Calculated properties

PBEsol gives InAlO3 (R3c) an average volume per atom of 10 Å^3/atom.
PBEsol predicts that monoclinic YNbO₄ (P2₁, monoclinic) has an average volume per atom of 12 Å^3/atom. Measurements on YNbO4 (C2/c) find a volume of 12.22 Å³/atom (diffraction).
PET-MAD-S 1.6+D3(BJ) (machine-learned potential) predicts that monoclinic AlGa₃P₂As₂ (Cm, monoclinic) has an average volume per atom of 21 Å^3/atom.
PBEsol predicts that cubic IrS₂ (Pa-3, cubic) has an average volume per atom of 15 Å^3/atom. In experiments on IrS2 (Pnma), the volume is 16.54 Å³/atom (diffraction).
PBE predicts that Si-XII has an average volume per atom of 18 Å^3/atom. In experiments on Si (Fd-3m), the volume is 20.02 Å³/atom (300 K, diffraction).
PET-OMat-S (machine-learned potential) gives RuCoRh (P3m1) an average volume per atom of 13 Å^3/atom.
revPBE+D3(BJ) gives rhombohedral K₃ZnHg₂Sb₃ (R32, rhombohedral) an average volume per atom of 33 Å^3/atom.
SCAN gives zinc-blende InN an average volume per atom of 16 Å^3/atom. In the lab, InN (P63mc) shows a volume of 15.39 Å³/atom (diffraction).
PBE predicts that Ti2CrSi6 (C222) has an average volume per atom of 13 Å^3/atom.
PBEsol gives orthorhombic BaAg₂TiSe₄ (I222, orthorhombic) an average volume per atom of 26 Å^3/atom.
PBEsol predicts that RuCoGeSi (P21) has an average volume per atom of 13 Å^3/atom.
MACE-MPA-0 (machine-learned potential) gives monoclinic NaLiTi₂O₄ (C2/m, monoclinic) an average volume per atom of 10 Å^3/atom.
PET-OMat-S (machine-learned potential) predicts that orthorhombic WMo (Imma, orthorhombic) has an average volume per atom of 16 Å^3/atom.
Stillinger-Weber (force field) gives triclinic Cd₃Zn₂S₃Se₂ (P1, triclinic) an average volume per atom of 24 Å^3/atom.
MACE-MPA-0 (machine-learned potential) gives rhombohedral KAgLi₂Ta₂Nb₂O₁₂ (R3, rhombohedral) an average volume per atom of 13 Å^3/atom.
PBE gives trigonal PtZnSn₂ (P-3m1, trigonal) an average volume per atom of 22 Å^3/atom.